Formula & Symmetry & Case & Functional & Remark & V/N [A^3/atom] & expt. \\
\hline
Ge2BiSb3Se8 & C222, #21 & - & DFT (PBE) & - & 27.5 & - \\
CaNi4S8 & R-3m & - & DFT (PBE) & not the ground state & 20.2 & - \\
SrBaHf2O6 & P4/mmm & - & MACE-MPA-0+D3(BJ) (machine-learned potential) & - & 14.3 & - \\
AuBi & P4/mmm, #123 & - & r2SCAN+rVV10 & - & 23.2 & - \\
CdSiSeTe2 & R3m & - & DFT-LDA & - & 25.0 & - \\
B-divanadium pentoxide & C2/c, #15 & - & DFT (PBEsol) & - & 10.1 & V2O5 (Pmmn): volume = 12.65 Å³/atom (diffraction) \\
GeSi6C & Pm, #6 & (010)-plane biaxial strain: +1% & GFN1-xTB (tight binding) & - & 19.5 & - \\
Ga6AsSb5 & Cm, #8 & - & WC & - & 28.1 & - \\
Mo7CrN8 & Cm, #8 & - & DFT (PBE) & - & 9.9 & - \\
WMoSe2Te2 & P-6m2, #187 & - & r2SCAN+D3(BJ) & - & 22.8 & - \\
In2GaAlO6 & R3 & +3% uniaxial strain along [0001] & MACE-MPA-0+D3(BJ) (machine-learned potential) & - & 11.0 & - \\
HfTi2V2N5 & R3m & +1.6% biaxial strain in the (0001) plane & GFN1-xTB (tight binding) & - & 8.9 & - \\
FeCoNi & Imm2, #44 & (001)-plane biaxial strain: +2% & DFT (PBE) & - & 11.5 & - \\
CoNiSi2 & P4/mmm & - & SCAN & - & 10.4 & - \\
SrHfS3 (strontium hafnium sulfide) & P4mm, #99 & - & r2SCAN meta-GGA & - & 24.6 & - \\
CoTiNi2Ge4 & Pm & - & PET-OMAD-S (machine-learned potential) & - & 13.9 & - \\
CuSiO3 & Pmn21 & - & r2SCAN meta-GGA & doubtful: it relaxed to a cell whose proportions differ from the given one's by over 8% & 12.3 & CuSiO3 (R-3): volume = 15.50 Å³/atom (diffraction) \\
GeSi5C2 & Pmm2, #25 & (001)-plane biaxial strain: +0.5% & DFT (PBE) & - & 15.3 & - \\
MgZn6O7 & R3m, #160 & - & rigid-ion Morse (force field) & - & 11.7 & - \\
GdNi3Sn6 & Pmmn, #59 & - & PBE+U & - & 21.0 & - \\
cubic barium metatitanate & Pm-3m, #221 & uniaxial [111] strain of -1.2% & rigid-ion Morse (force field) & - & 12.7 & unstrained BaTiO3 (Pm-3m): volume = 12.86 Å³/atom (diffraction) \\
orthorhombic ZnSiN2 & Pna21 & +1.6% biaxial strain in the (010) plane & r2SCAN meta-GGA & - & 10.5 & - \\
Ge5SiN8 & I-4, #82 & - & DFT (PBEsol) & - & 11.1 & - \\
HgZn3S4 & P3m1, #156 & - & PET-OMat-S (machine-learned potential) & - & 21.8 & - \\